Computed values

With PBEsol, we obtain for the (11-20) surface of Mg3ZnO4 (R-3m) (6.0 Å film) an electron affinity of 3.37 eV. Calculations on Ti2BSn (P63/mmc) with PBEsol yield a density of states within about 0.4 eV of the Fermi level of 0.382 states/eV per atom. With SCAN, we obtain for a sheet of BiSbSeTe2 (remark: doubtful) an ionization energy of 5.86 eV. With LDA, we obtain for SnSi2Ge3(100) surface (I-4m2) (4.1 Å thick hydrogen-passivated film) an electron affinity of 3.12 eV. Calculations on wurtzite indium nitride(11-20) surface (7.2 Å thin film) with PBE yield a surface energy of 1.25 J/m2. With PBEsol, we obtain for Al5InAs5P (Cm) a hole mass (harmonic mean over directions) of 0.223 m_e. Calculations on In substituting for Zn in Zn4SnSiO8 (I-4) (1 in 8) with MACE-MPA-0+D3(BJ) (machine-learned potential) yield a substitution energy of 0.25 eV. With PBE, we obtain for Ga3AsSb2(010) surface (Imm2) (19.0 Å thin film) an ionization energy of 4.54 eV. With PBEsol, we obtain for InAlN2(110) surface (I-42d) (8.4 Å thin film) an electron affinity of 4.48 eV. Calculations on MnFe4B2Si (I4/mcm) with TPSS yield a net magnetic moment of 1.06 μB/atom. In the lab, MnFe4B2Si (alloy, tetragonal Cr5B3 type, I4/mcm) shows a saturation moment per atom of 1.065 μB (5 K, SQUID magnetometry). With r2SCAN, we obtain for Hf2TiC3(10-10) surface (P-3m1) (8.4 Å thin film) a work function of 3.66 eV. With LDA, we obtain for the (010) surface of iron tetraboride (FeB4) (Pnnm) (10.5 Å thin film) a work function of 6.01 eV. Calculations on an isolated sheet of niobium(V) oxide (Nb2O5) (P2_1/m) (2 ML) with revTPSS yield an ionization energy of 9.24 eV. Measurements on Nb2O5 (phase not stated) find an ionisation energy of 7.79 eV. Calculations on In2AlGaP3As (Pmm2) with MACE-MPA-0 (machine-learned potential) yield a formation energy of -0.35 eV/atom. With PBE+D3(BJ), we obtain for the neutral copper interstitial in TiSn3Se8 (P-3m1) (simulation box of 36 atoms) a largest shift of a host atom of 0.307 Å. With LDA, we obtain for NiAl4(10-11) surface (R-3m) (7.3 Å thin film) a density of states within about 0.2 eV of the Fermi level of 0.467 states/eV per atom. Calculations on Co2Ni2GeSi3 (Amm2) with AM05 (remark: doubtful: it includes the strain energy of another functional's geometry) yield an energy of mixing from Ni4GeSi3 and Co4GeSi3 in the Amm2 structure of -28.39 meV/atom. Calculations on an isolated sheet of SnPtS4 with PBEsol yield an electron affinity of 4.92 eV. Calculations on the (101) surface of silver(I,III) oxide (AgO) (P4_2/mmc) (5.6 Å thin film) with PBEsol yield a density of states within about 0.2 eV of the Fermi level of 0.449 states/eV per atom. With PBE, we obtain for Sc3AlN4 (Pm-3m) (remark: doubtful: the cell and its end members may not have kept one structure) an energy of mixing from ScN and AlN in the Fm-3m structure of 127.5 meV/atom. With vdW-DF2, we obtain for Co2ZrSi2(100) surface (I4/mmm) (3.7 Å thin film) a work function of 4.46 eV. With HSE06@PBE, we obtain for an isolated sheet of InGaS2 (R3m) (3 ML) (remark: doubtful) an ionization energy of 6.68 eV. With PBEsol, we obtain for a neutral lead vacancy defect (site 2 of 3) in PbSiC2 (P3m1) (36-atom simulation cell, with respect to the elemental phases) a formation energy of 3.94 eV. Calculations on the (010) surface of tantala (Ta2O5) (Pmmn) (6.5 Å thin film) with HSE06@PBE yield a computed band gap of 3.78 eV. As measured, bulk Ta2O5 (phase not stated) has a band gap of 3.9 eV. Calculations on the (001) surface of ZrOS (P213) (5.7 Å film) with PBEsol yield an electron affinity of 3.21 eV. Calculations on R8 germanium with PBEsol yield a density of states within about 0.4 eV of the Fermi level of 0.149 states/eV per atom. Calculations on RuNiSi4(101) surface (P4/mmm) (6.3 Å thin film) with PBEsol yield a density of states within about 0.2 eV of the Fermi level of 0.419 states/eV per atom. Calculations on ThFe2CSi(100) surface (Cmcm) (7.7 Å thin film) with PBEsol yield a net magnetic moment of 0.26 μB/atom. With PBE+D3(BJ), we obtain for the (100) surface of SrCdSbF (P4/nmm) (8.9 Å film) an electron affinity of 2.50 eV. Calculations on FeCoNi (Imm2) with MEAM (force field) yield a bulk modulus of 200 GPa. Measurements on FeCoNi (alloy, Fm-3m) find a bulk modulus of 177 GPa (from single-crystal sound velocities). Calculations on MgZnSi2N4 (P2_1) with PBEsol yield a lattice constant a of 5.253 Å, a lattice constant b of 5.021 Å and a lattice constant c of 6.348 Å. Calculations on Cd2NF(11-20) surface (R-3m) (6.9 Å thin film) with PBEsol yield a mean distance to the nearest neighbour of 2.257 Å, a distance between the film's outermost nuclei of 5.077 Å and a shortest distance between two atoms of 2.173 Å.